Simulation summary

With MACE-MPA-0 (machine-learned potential), we obtain for Nb2S3Te [P3m1] (remark: doubtful: it includes the strain energy of another functional's geometry) a ΔEf of -0.83 eV/atom.
Calculations on RuCoRh [No. 156] with PW91 yield a calculated bandgap of 0.00 eV.
With PBE, we obtain for a sheet of TaO2 a density of states within about 0.2 eV of the Fermi energy of 0.852 states/eV per atom.
With HSE06, we obtain for SnSi5 [No. 156] a calculated smallest direct gap of 1.043 eV.
As measured, TiO2 (P42/mnm) has a formation enthalpy of -945 kJ/mol (rutile, 298.15 K). Calculations on rutile (TiO2) with PBE yield a ΔEf of -3.01 eV/atom.
With MACE-MPA-0 (machine-learned potential), we obtain for SnSi3C2Ge2 [No. 8] a lowest Γ-point phonon frequency excluding acoustic modes (imaginary reported as negative) of 66.45 cm⁻¹.
In experiments on TlI (Pm-3m), the zone-centre TO phonon is 53 cm⁻¹ (CsCl type, infrared absorption). With r²SCAN, we obtain for CsCl-type TlI [Pm-3m] (remark: without LO-TO splitting) a maximum zone-center phonon frequency (no LO-TO splitting) of 29 cm⁻¹.
With PBEsol, we obtain for In5Ga3Se8 [No. 5] a hole conductivity effective mass (directional harmonic mean) of 0.262 m_0.
When SrHfO3 (Pm-3m) is measured, the band gap is 6.1 eV (cubic perovskite). With r²SCAN, we obtain for cubic perovskite SrHfO3 a calculated bandgap of 4.37 eV.
With PBEsol, we obtain for LaLuAl2O6 [No. 121] a lattice constant a of 5.243 Å, a lattice constant c of 7.520 Å, a theoretical density of 7.453 g/cm³ and a nearest-neighbor distance averaged over all atoms of 1.987 Å.
With PET-MAD-S 1.6 (machine-learned potential), we obtain for CuInAsCl [I212121] (+3.6% biaxial strain in the (001) plane) a ΔE vs. the undeformed cell of 9.198 meV atom⁻¹ and a ⟨σ∥⟩ (tension positive) of 1.668 GPa.
With r2SCAN+D3(BJ), we obtain for LiAsF4 [C2/m] (remark: doubtful) an electron band mass of 1.26 m_0.
Experimentally, unstrained CdTe (F-43m) has a volume of 34.01 Å³/atom (diffraction). With CHGNet 0.3.0 (machine-learned potential), we obtain for cinnabar-phase CdTe (+3% biaxial strain in the (10-10) plane) a mean atomic volume of 32.8 Å3/atom.
Experiment gives NaNbO3 (R3c) a volume of 11.93 Å³/atom (84 K, diffraction). With PET-OMat-S (machine-learned potential), we obtain for rhombohedral NaNbO3 [No. 161] a mean atomic volume of 12.6 Å3/atom.
With revTPSS, we obtain for InGa2AlO6 [No. 146] (+2.4% biaxial strain in the (0001) plane, other dimensions held) a calculated bandgap of 2.24 eV.
Calculations on Ga3PSb2 [No. 156] (on the lattice of In3PSb2) with PBE yield a density of states within about 0.2 eV of the Fermi energy of 0.115 states/eV per atom.
With LDA, we obtain for Nb7WCN5 [No. 38] a density of states within about 0.4 eV of the Fermi energy of 0.420 states/eV per atom.
With MACE-MPA-0 (machine-learned potential), we obtain for Pb2ZrTiO6 [No. 25] (-0.5% biaxial strain in the (001) plane) (remark: doubtful: it relaxed to a cell whose proportions differ from the given one's by over 8%) a mean atomic volume of 14.8 Å3/atom.
Calculations on ZrNbO4 [No. 166] with MACE-MPA-0 (machine-learned potential) yield a ΔEf of -2.93 eV/atom.
Calculations on Hf3Ni2Si3 [No. 63] (+2.4% biaxial strain in the (100) plane) with PBEsol yield a maximum first-shell Hf–neighbour separation r_max of 3.459 Å and a strain perpendicular to the (100) plane of -2.022 %.
With PBE+rVV10L, we obtain for Sr2TiN2Br2 [No. 139] (at 5 GPa) a mean atomic volume of 18.4 Å3/atom.
Calculations on Ge2ZrTiO6 [No. 123] with PBE yield a ΔEf of -1.99 eV/atom.
With RPBE, we obtain for TaCo2Ag [No. 225] a calculated bandgap of 0.00 eV.
With PBEsol, we obtain for Ge5C3 [No. 8] (-1.5% biaxial strain in the (001) plane) a density of states within about 0.2 eV of the Fermi energy of 0.141 states/eV per atom and a ⟨σ∥⟩ (tension positive) of -2.409 GPa.
Measurements on TbSe (Fm-3m) find a volume of 23.65 Å³/atom (diffraction). Calculations on rock-salt TbSe [No. 225] with TPSS yield a mean atomic volume of 24.6 Å3/atom.
With PBE, we obtain for HfSnSi2O8 [No. 119] a mean atomic volume of 11.0 Å3/atom.
Calculations on CoPtAl2 [No. 123] with LDA yield a density of states within about 0.2 eV of the Fermi energy of 0.482 states/eV per atom, an average electron speed at the Fermi level of 4.854 10⁵ m/s, a spin polarization near the Fermi level of -2.48 % and a maximum spin magnetic moment on a single atom of 0.610 μ_B.
Calculations on NaLaZr2O6 [No. 225] with PBEsol yield a ΔEf of -3.11 eV/atom.
Calculations on Al2Ga2P3As [No. 6] (at 1 GPa) with PBEsol yield a mean atomic volume of 20.6 Å3/atom.
With PET-OMAD-S (machine-learned potential), we obtain for KNbH3 [No. 221] (+2% biaxial strain in the (111) plane, other dimensions held) (remark: without LO-TO splitting) a maximum zone-center phonon frequency (no LO-TO splitting) of 1255 cm⁻¹.
With PBE+U, we obtain for Cu5MnO4 [No. 41] a magnetic moment of 0.41 μ_B/atom.
Calculations on Pt3Au2CuSn6 [No. 164] with PET-OMat-S (machine-learned potential) (remark: without LO-TO splitting) yield a maximum zone-center phonon frequency (no LO-TO splitting) of 222 cm⁻¹.